DFT results

Experiment gives Cs2SnI6 (Fm-3m) a volume of 43.67 Å³/atom (293 K, diffraction). With r²SCAN, we obtain for Cs2SnI6 (space group Fm-3m) a cell volume per atom of 46 A^3/atom. Calculations on Pt3Hg (space group P4/mmm) with GGA-PBEsol yield a cell volume per atom of 16 A^3/atom. Calculations on Ca3La2Zn5Se4 (space group R-3m) with r²SCAN yield a cell volume per atom of 23 A^3/atom. With HSE06+D3, we obtain for Cs6OSe2 (space group Fm-3m) a cell volume per atom of 36 A^3/atom. In the lab, CuAl2 (I4/mcm) shows a volume of 14.96 Å³/atom (diffraction). With LDA, we obtain for CuAl2 (space group Pnma) a cell volume per atom of 14 A^3/atom. Calculations on LiAuTe (space group Cmcm) with HSE06 yield a cell volume per atom of 28 A^3/atom. With r²SCAN, we obtain for Ca2ZnGa2Si (space group P-6m2) a cell volume per atom of 22 A^3/atom. With r²SCAN, we obtain for KGaAs (space group P4/nmm) a cell volume per atom of 27 A^3/atom. As measured, Bi2O3 (P-421c) has a volume of 16.88 Å³/atom (diffraction). Calculations on Bi2O3 (space group Iba2) with r2SCAN+rVV10 yield a cell volume per atom of 17 A^3/atom. Calculations on LuYRh2 (space group P4/mmm) with r²SCAN yield a cell volume per atom of 19 A^3/atom. Calculations on Tl2PbO2 (space group R-3m) with optB86b-vdW yield a cell volume per atom of 21 A^3/atom. Calculations on WOBr4 (space group I4) with r2SCAN+rVV10 yield a cell volume per atom of 26 A^3/atom.